Computed values

With r2SCAN, we obtain for Sn2PdLa (space group Cmcm, #63) a net magnetic moment of 0.00 μB/atom. Calculations on Cd2Ga2Se5 (space group P21) with r2SCAN+rVV10 yield a net magnetic moment of 0.00 μB/atom. With PBEsol, we obtain for Ti3Ir3Al2 (space group P4/mmm) a net magnetic moment of 0.00 μB/atom. Calculations on ilmenite-type NbLiO3 with r2SCAN yield a net magnetic moment of 0.00 μB/atom. Calculations on Ti3S4 (space group C2/m, #12) with r2SCAN (remark: the magnetic order is undecided) yield a net magnetic moment of 0.17 μB/atom. Calculations on RhSc3O6 (space group R-3, #148) with r2SCAN yield a net magnetic moment of 0.00 μB/atom. Calculations on Co4MnMg (space group F-43m, #216) with r2SCAN yield a net magnetic moment of 1.79 μB/atom. With r2SCAN+rVV10, we obtain for BaNaP3O9 (space group P-1, #2) a net magnetic moment of 0.00 μB/atom. As measured, SnCoMn2 (F-43m) has a saturation moment per atom of 0.745 μB (polycrystal, 5 K, SQUID). With r2SCAN, we obtain for SnCoMn2 (space group Imm2, #44) a net magnetic moment of 0.00 μB/atom. With r2SCAN, we obtain for spinel Ti2LiO4 (space group Fd-3m, #227) (remark: the magnetic order is undecided) a net magnetic moment of 0.08 μB/atom. Calculations on NiLaPN (space group P4/nmm, #129) with r2SCAN yield a net magnetic moment of 0.00 μB/atom. With r2SCAN+rVV10, we obtain for Ga2Hg3Se6 (space group R3, #146) a net magnetic moment of 0.00 μB/atom. Calculations on TaO (space group Pm-3m, #221) with r2SCAN yield a net magnetic moment of 0.00 μB/atom. With r2SCAN+U+rVV10, we obtain for CuBa2F6 (space group Cmce, #64) (remark: the magnetic order is undecided) a net magnetic moment of 0.11 μB/atom. With r2SCAN+rVV10, we obtain for LiPF6 (space group R-3) a net magnetic moment of 0.00 μB/atom. Calculations on BeHg2Te3 (space group Cmc21, #36) with r2SCAN+rVV10 yield a net magnetic moment of 0.00 μB/atom. With r2SCAN, we obtain for Ni15Mn4Hf (space group P4/mmm, #123) (remark: the magnetic order is undecided) a net magnetic moment of 1.11 μB/atom. With r2SCAN, we obtain for Ta4AlC3 (space group P63/mmc) a net magnetic moment of 0.00 μB/atom. Calculations on Ti2Na2O5 (space group C2/m, #12) with r2SCAN yield a net magnetic moment of 0.00 μB/atom. Calculations on K2Pb(OH)6 (space group R-3) with r2SCAN+rVV10 yield a net magnetic moment of 0.00 μB/atom. Calculations on Ta3GaN (space group Pm-3m) with r2SCAN yield a net magnetic moment of 0.00 μB/atom. Calculations on Al12AuY4 (space group Im-3m, #229) with r2SCAN yield a net magnetic moment of 0.00 μB/atom. With r2SCAN+rVV10, we obtain for Li2CaI4 (space group P4122) a net magnetic moment of 0.00 μB/atom. Calculations on TaSe (space group R-3m) with r2SCAN+rVV10 yield a net magnetic moment of 0.00 μB/atom. With r2SCAN, we obtain for YCo3B2 (space group P6/mmm) a net magnetic moment of 0.00 μB/atom. With r2SCAN+rVV10, we obtain for orthorhombic SiSe2 a net magnetic moment of 0.00 μB/atom. With r2SCAN, we obtain for gamma-CuI a net magnetic moment of 0.00 μB/atom. With r2SCAN, we obtain for La3SbTe2 (space group Immm) a net magnetic moment of 0.00 μB/atom. With HSE06, we obtain for InKSe2 (space group Fdd2, #43) a net magnetic moment of 0.00 μB/atom. Calculations on K2CN2 (space group C2/m, #12) with r2SCAN+rVV10 yield a net magnetic moment of 0.00 μB/atom. With r2SCAN+rVV10, we obtain for In3Hg2Ag3Te8 (space group P-4, #81) a net magnetic moment of 0.00 μB/atom. Calculations on ilmenite-type SnMgO3 with r2SCAN yield a net magnetic moment of 0.00 μB/atom.